r2SCAN predicts that AgRh3Zr8 (space group No. 123) has a formation energy of -0.47 eV atom⁻¹. PBE predicts that Mo3Hf2Ge4 (space group No. 14) has a crystallographic density Dx of 10.34 g/cm³, an energy relative to competing phases of 23 meV per atom, an energy of cohesion of 5.57 eV atom⁻¹ and an electronic density of states at the Fermi level N(EF) of 0.69 per eV per atom. a learned potential, quasi-harmonic to first order, on a structure that the potential relaxed and DFT didn't gives K4Li3As7Te7O42 (space group P3) a linear thermal expansion coefficient αc at 300 K calculated with a machine learning interatomic potential of 14.7 ppm/K. r2SCAN predicts that wurtzite-derived BeCN2 has a computed minimum direct band gap of 6.20 eV. Measurements on CuCs2O2 (I4/mmm) find a volume of 23.03 Å³/atom (diffraction). r2SCAN gives CuCs2O2 (space group No. 135) a V/N of 23.2 Å3/atom. r2SCANh gives Mg2ZnN2 (space group P3m1) a computed minimum direct band gap of 1.85 eV and a crystallographic density Dx of 4.21 g/cm³. PBE gives BiNa3O3 (space group No. 2) a formation energy of -1.36 eV atom⁻¹. r2SCAN+rVV10 gives SnCsBrCl2 (space group No. 127) a formation energy of -1.59 eV atom⁻¹. PBE predicts that GeTa2O6 (space group No. 9) has a formation energy of -2.48 eV atom⁻¹. r2SCAN+U predicts that CsBiCoO4 (space group P63) has a V/N of 21.1 Å3/atom. PBE gives Ga2Ce3 (space group No. 136) a V/N of 25.3 Å3/atom. r2SCAN+rVV10 predicts that PbBaF4 (space group No. 129) has a crystallographic density Dx of 6.86 g/cm³ and an energy of cohesion of 4.85 eV atom⁻¹. HSE06 predicts that K3PO4 (space group I-42m) has a computed Eg of 5.38 eV. In the lab, Ag2SO4 (Fddd) shows a formation enthalpy of -715 kJ/mol (orthorhombic, 298 K). r2SCAN+rVV10 predicts that silver sulfate (space group No. 70) has a formation energy of -1.01 eV atom⁻¹. rev-vdW-DF2 gives HgTaS3 (space group Cmcm) a V/N of 20.4 Å3/atom. r2SCAN+U gives Li2CoRhO4 (space group Imma) a V/N of 8.8 Å3/atom. r2SCAN gives sodium peroxide (space group No. 194) a bulk modulus B of 52 GPa. r2SCAN+rVV10 predicts that O3-potassium chromite has a bulk modulus B of 133 GPa. r2SCAN+rVV10 gives Ti6HCl12 (space group No. 148) (remark: the magnetic order is undecided) a net spin moment of 0.05 μB per atom. r2SCAN+U gives TcNiO3 (space group No. 161) a crystallographic density Dx of 6.51 g/cm³. PBE predicts that cadmium metatantalate (space group No. 14) has a crystallographic density Dx of 8.16 g/cm³, an energy relative to competing phases of 30 meV per atom and an energy of cohesion of 6.43 eV atom⁻¹. r2SCAN+rVV10 gives TcK2Br6 (space group No. 225) a V/N of 30.2 Å3/atom. PBE gives IrF9 (space group No. 148) a formation energy of -0.77 eV atom⁻¹. r2SCAN+rVV10 predicts that Cs2FeSbS4 (space group C2) has a V/N of 34.0 Å3/atom. Experiment gives Mn5O8 (C2/m) an ordered moment of 2.4 μB (for Mn, 9 K, neutron powder diffraction). r2SCAN+U gives Mn5O8 (space group No. 166) a site magnetic moment (max.) of 3.88 Bohr magnetons, a saturation magnetization of 0.00 T and an energy by which FM order is favored over the best competing order of -15.5 meV per magnetic atom. Measurements on CdP2O6 (Pbca) find a volume of 12.86 Å³/atom (diffraction). r2SCAN+rVV10 predicts that α-cadmium metaphosphate has a V/N of 12.7 Å3/atom. In the lab, AgNbO3 (phase not stated) shows a density of 6.8 g/cm³ (theoretical (X-ray) density). r2SCAN predicts that AgNbO3 (space group R-3) has a crystallographic density Dx of 6.12 g/cm³, an energy relative to competing phases of 11 meV per atom and an energy of cohesion of 5.65 eV atom⁻¹. PBE predicts that Heusler VRu2Si has a V/N of 13.1 Å3/atom. r2SCAN gives hafnium titanate (space group No. 12) a net spin moment of 0.00 μB per atom. HSE06 predicts that sulfuryl chloride (space group No. 43) has a computed Eg of 5.55 eV. r2SCAN+D4 predicts that PtCOCl2 (space group No. 81) has a computed minimum direct band gap of 1.88 eV. r2SCAN gives Re5V3B4 (space group No. 38) a shear modulus G of 163 GPa and an elastic modulus of 422 GPa.